Computed values

crystal  space group  functional  calculated direct gap Eg,dir [eV]  measured
TiWO5  Pmn21  PBE  1.828  -
ordered Cd₀.₅Zn₀.₅Se  R3m  HSE06@PBE  1.516  Cd0.5Zn0.5Se (alloy, F-43m): band gap = 2.1 eV (experimental value quoted from Adachi's 2009 compilation)